DFT results

Calculations on a 2D sheet of Br3ClIn4 with PBEsol yield a nearest-neighbor distance averaged over all atoms of 2.917 Å, a thickness d from the bottommost to the topmost atom of 3.554 Å, a lattice parameter a of 6.273 Å, an average distance between Cl and its 5 nearest neighbours of 3.115 Å and an average distance between Br and its 5 nearest neighbours of 3.138 Å.

With revTPSS, we obtain for a 2D sheet of AlGa2In3Se6 (remark: doubtful: it includes the strain energy of another functional's geometry) a mixing enthalpy ΔH_mix with respect to InGaSe2 and InAlSe2 in the same 2D structure of -2.651 meV per atom.

Calculations on a 2D sheet of 3R-molybdenum(IV) telluride (2-layer-thick film) with rev-vdW-DF2 (remark: doubtful) yield a CBM depth below vacuum of 4.02 eV. Experiment gives MoTe2 (P63/mmc) an electron affinity of 4.14 eV (film, 5.6 nm, UPS valence edge combined with the Tauc gap).

Calculations on a 2D sheet of MnPtS4 (P2/m, monoclinic) (layer count 1) with PBE yield an E_vac − E_VBM of 6.07 eV.

With PBEsol, we obtain for a (11-20)-oriented C2GaV surface (P63mc, hexagonal) (8.2 Å thick) an E_vac − E_VBM of 4.48 eV.

Calculations on CoGeMgO4 (Imma, orthorhombic) with PBEsol yield a lattice parameter a of 5.870 Å, a b lattice parameter of 5.880 Å and a c-axis lattice parameter of 8.334 Å.

Calculations on the (11-20) surface of Al2AsSb (P3m1) (4.2 Å film) with PBEsol yield a surface energy γ of 0.54 J m-2.

With HSE06@PBE, we obtain for a 2D sheet of Mo2STe3 (Pmc21, orthorhombic) (layer count 1) a calculated band gap of 1.69 eV.

With WC, we obtain for the (101) surface of BaCo2As2 (I4/mmm) (7.4 Å film) (remark: doubtful: it includes the strain energy of another functional's geometry) a surface energy γ of 1.13 J m-2.

Calculations on CsCl-type LiMg with LDA yield a Debye temperature ΘD from the average sound velocity of 459.4 K.

With LAK, we obtain for the (111) surface of SnF2 (tin(II) fluoride) (Fm-3m, cubic) (10.0 Å thick) an E_vac − E_VBM of 5.81 eV.

With r2SCAN+rVV10, we obtain for a sheet of Re3Se4Cl (P-1) (1 layer) (remark: doubtful: it includes the strain energy of another functional's geometry) an energy of cleavage of 0.36 J m-2.

With MACE-MPA-0+D3(BJ) (machine-learned potential), we obtain for O5S3W4 (Cm, monoclinic) a volume per atom of 18.4 Å^3/atom.

Calculations on LiCoO2 (lithium cobaltate) (P63mc, hexagonal) with WC (remark: doubtful: it includes the strain energy of another functional's geometry) yield a formation energy of -1.58 eV/atom. In the lab, LiCoO2 (R-3m) shows a formation enthalpy of -678.1 kJ/mol (powder, 298 K, high-temperature oxide melt drop solution calorimetry).

Calculations on a neutral missing Si atom (V_Si) (site 4 of 4) in Mo3Si8W (C2/m, monoclinic) (supercell size: 36 atoms) with r²SCAN yield a mean outward displacement of first-shell atoms from the defect site of -0.004 Å and a maximum change in position of a host atom of 0.091 Å.

Calculations on the (11-20) surface of KLuF4 (potassium lutetium tetrafluoride) (R-3m, rhombohedral) (7.7 Å thick) with HSE06@PBE yield a calculated minimum direct band gap of 8.844 eV.

With PBE, we obtain for NTiZr (Cmmm, orthorhombic) a volume per atom of 14.3 Å^3/atom.

With PBE0@PBE, we obtain for Si on the Zr site (Si_Zr) in HfZrO4 (hafnium zirconate) (P-4m2, tetragonal) (1 out of 4) a calculated maximum gap around the Fermi energy of 6.540 eV and a calculated highest occupied to lowest unoccupied eigenvalue gap of 6.540 eV.

With r²SCAN, we obtain for a 2D sheet of Bi4SSb4Se7Te4 (remark: doubtful) an E_vac − E_VBM of 5.85 eV.

Calculations on the (11-20) surface of TiAs (titanium monoarsenide) (P63/mmc, hexagonal) (7.2 Å thick) with r²SCAN yield a density of electronic states g(E) within roughly 0.4 eV on either side of the Fermi level of 0.739 states/eV per atom.

Calculations on a neutral W-on-Re antisite in WReO6 (P4/mmm) (32-atom cell, from the pure elements) with PBE (remark: doubtful) yield a defect formation energy of -2.23 eV.

Calculations on HfZr3CN3 (P3m1) with rSCAN yield a density of electronic states g(E) within roughly 0.4 eV on either side of the Fermi level of 0.250 states/eV per atom.

Calculations on a (101)-oriented BRe2 surface (I4/mcm, tetragonal) (8.7 Å thick) with WC (remark: doubtful: it includes the strain energy of another functional's geometry) yield a surface energy γ of 3.67 J m-2.

Calculations on a neutral missing S atom (V_S) (next to 3 Hg and 1 Zn) in HgS2Zn (R3m, rhombohedral) (relative to the pure elements, supercell of 28 atoms) with SevenNet-l3i5 (machine-learned potential) yield a defect formation energy of 0.86 eV.